Simulation summary

SiSSe (C2/m), at 1 GPa by rVV10 (remark: without LO-TO splitting) => highest optical phonon frequency at Γ 544 1/cm
Ni4CuAl3 (P4/mmm, #123) by MACE-MPA-0 (machine-learned potential) (remark: without LO-TO splitting) => highest optical phonon frequency at Γ 334 1/cm
NaInSiF6 (P312, #149) by DFT-r2SCAN (remark: without LO-TO splitting) => highest optical phonon frequency at Γ 698 1/cm
wurtzite indium arsenide (P6_3mc, #186) by PET-MAD-S 1.6 (machine-learned potential) (remark: without LO-TO splitting) => highest optical phonon frequency at Γ 209 1/cm [observed: InAs (P63mc): highest zone-centre phonon = 217.2 cm⁻¹ (nanostructure, 78 K, Raman scattering)]
Pb2ZnSnTe4 (R-3m, #166) by DFT (LDA) (remark: without LO-TO splitting) => highest optical phonon frequency at Γ 134 1/cm
In4NAs2Sb (I-4, #82) by DFT-PBEsol (remark: without LO-TO splitting) => highest optical phonon frequency at Γ 455 1/cm
MgSe2 (R-3m, #166), (0001)-plane biaxial strain: +2.4% by PET-OMat-S (machine-learned potential) (remark: without LO-TO splitting) => highest optical phonon frequency at Γ 265 1/cm
Sn4HfS4Se6 (P3m1, #156) by PET-OMAD-S+D3(BJ) (machine-learned potential) (remark: without LO-TO splitting) => highest optical phonon frequency at Γ 326 1/cm
Ti3N (R-3c, #167) by DFT-PBEsol (remark: without LO-TO splitting) => highest optical phonon frequency at Γ 598 1/cm
TaMo3Au2 (Amm2, #38) by DFT-PBEsol (remark: without LO-TO splitting) => highest optical phonon frequency at Γ 231 1/cm
InGa2BN4 (R3m, #160) by DFT-r2SCAN (remark: without LO-TO splitting) => highest optical phonon frequency at Γ 1138 1/cm
Cs2KMoBr6 (Fm-3m, #225) by DFT-PBEsol (remark: without LO-TO splitting) => highest optical phonon frequency at Γ 231 1/cm